DFT results

MgCrSn4 (I4/mcm) was studied in r2SCAN meta-GGA, where its mean atomic volume equals 23.2 Å^3/atom.
C16H12N2OS (P-1) was studied in r2SCAN+rVV10, where its mean atomic volume equals 10.0 Å^3/atom.
Within r2SCAN meta-GGA, Nb2RuPtSn2 (I-42d) is found to have a mean atomic volume of 19.9 Å^3/atom.
Sr3Pt4Zn7 (C2/m) was studied in r2SCAN meta-GGA, where its mean atomic volume equals 19.6 Å^3/atom.
Within r2SCAN+U, BiMn2ScO6 (R3) is found to have a mean atomic volume of 11.7 Å^3/atom.
RbCmTe4 (P4/nbm) was studied in r2SCAN+rVV10, where its mean atomic volume equals 35.7 Å^3/atom.
When Sm3Rh2 (R-3) is measured, the volume is 24.08 Å³/atom (diffraction). Sm3Rh2 (R-3) was studied in r2SCAN meta-GGA, where its mean atomic volume equals 24.4 Å^3/atom.
Within r2SCAN meta-GGA, Ca2ThPuN4 (P2/m) is found to have a mean atomic volume of 16.0 Å^3/atom.
Within r2SCAN meta-GGA, Y2Ag (P4/mmm) is found to have a mean atomic volume of 27.3 Å^3/atom.
Within r2SCAN+rVV10, Tl2AgVS4 (C2/c) is found to have a mean atomic volume of 25.1 Å^3/atom.
Within r2SCAN meta-GGA, ZrPdPtAl (F-43m) is found to have a mean atomic volume of 16.6 Å^3/atom.
Mg2Au5Zn (Pbam) was studied in r2SCAN meta-GGA, where its mean atomic volume equals 16.9 Å^3/atom.
Na3Pb2NpS6 (C2/m) was studied in r2SCAN meta-GGA, where its mean atomic volume equals 24.2 Å^3/atom.
Within r2SCAN meta-GGA, ScZr3Mo8 (R3m) is found to have a mean atomic volume of 18.2 Å^3/atom.
Within r2SCAN+rVV10, CsPtUSe3 (Cmcm) is found to have a mean atomic volume of 28.2 Å^3/atom.
MnFeRuGe (F-43m) was studied in r2SCAN meta-GGA, where its mean atomic volume equals 12.8 Å^3/atom.